Computed values

compound	space group	case	method	remark	result	experimental value
potassium chloride (001)	-	thickness t = 6.2 Å	PBE+D3(BJ)	-	ionization potential (IP) 6.2 eV	KCl (Fm-3m): ionisation energy 8.6 eV (slow-electron absorption)
Al3PAs2	I-4m2	neutral As monovacancy, 54 atoms per supercell	GGA-PBE	doubtful: the moment doesn't fit the electron count, so bands are partly filled on this k-mesh	total magnetization of the cell 0.555 μ_B; largest atomic spin magnetic moment 0.026 μ_B	-
Li2BaMgP2O8	P-3	-	GGA-PBEsol	-	lattice parameter along the a axis 5.042 Å; unit-cell edge length c 7.060 Å; volumetric mass density 3.905 g/cm^3; ⟨dNN⟩ 1.741 Å; average distance from P to its 4 nearest neighbors 1.553 Å	-
Mg9ZnCd2O12	C2/m	-	MACE-MPA-0 (machine-learned potential)	-	atomic volume 10 Å³/atom	-
α-cristobalite silica (100)	-	thickness t = 10.2 Å	non-SCC DFTB (tight binding)	-	surface energy γ 1.1 J m-2	SiO2 (amorphous): mean surface energy 0.26 J/m² (296 K, total surface energy, anhydrous, heat of solution)
FeCoB2	Pmc21	(010) surface, 7.8 Å film	GGA-PBEsol	-	surface energy γ 3.5 J m-2	-
Ni2AuInBi	P3m1	neutral Ni vacancy (next to 3 Au, 2 Bi, 3 In and 3 Ni), 30-atom cell	GGA-PBE	-	electronic DOS in a window of about ±0.4 eV centered on the Fermi energy 0.459 states/eV per atom	-
Bi2Te2Se	R3m	2D sheet, number of layers: 2	PBE+D3	doubtful	E_vac − E_CBM 5.0 eV	-
monoclinic hafnium oxide (010)	P2_1/c	thickness t = 5.2 Å	r²SCAN	-	E_vac − E_CBM 1.6 eV	HfO2 (phase not stated): electron affinity 2.5 eV
silicon nitride	-	thin (0001)-oriented layer, roughly 7 angstroms thick	GGA-PBE	-	lattice parameter along the a axis 7.686 Å; ⟨dNN⟩ 1.688 Å; distance between the outermost atomic planes 6.398 Å	-
YSc3Al2N6	Pmm2	-	GGA-PBEsol	-	computed band gap 0.4 eV	-
tantalum pentoxide (010)	Pmmn	thickness t = 6.5 Å	rev-vdW-DF2	-	computed minimum direct energy gap 2.982 eV	bulk Ta2O5 (Amm2): band gap 4.0 eV (powder, diffuse reflectance)
Cr2In	I4/mmm	-	DFT-LDA	doubtful: it includes the strain energy of another functional's geometry	ΔHf 0.3 eV atom⁻¹	-
HfTaB4	Immm	-	GGA-PBEsol	-	volumetric mass density 11.92 g/cm^3; ⟨dNN⟩ 2.012 Å; lattice parameter along the a axis 3.111 Å; unit-cell edge length b 5.376 Å; unit-cell edge length c 6.711 Å; average distance from Hf to its 12 nearest neighbors 2.456 Å	-
MgCd2ZnS2O2	Amm2	N substitutional on S (next to 2 Zn), site fraction 1/8	GGA-PBE	-	lattice parameter along the a axis 3.744 Å; unit-cell edge length b 8.773 Å; unit-cell edge length c 9.265 Å; mean dopant-site bond length (CN = 2) 1.979 Å; relative change in volume per atom -2.879 %	-
alpha-chromia	-	Mn substitutional on Cr, site fraction 1/16	r²SCAN	-	computed largest gap near EF 1.329 eV; computed occupied-unoccupied gap 0.000 eV	undoped Cr2O3 (eskolaite, R-3c): band gap 3.5 eV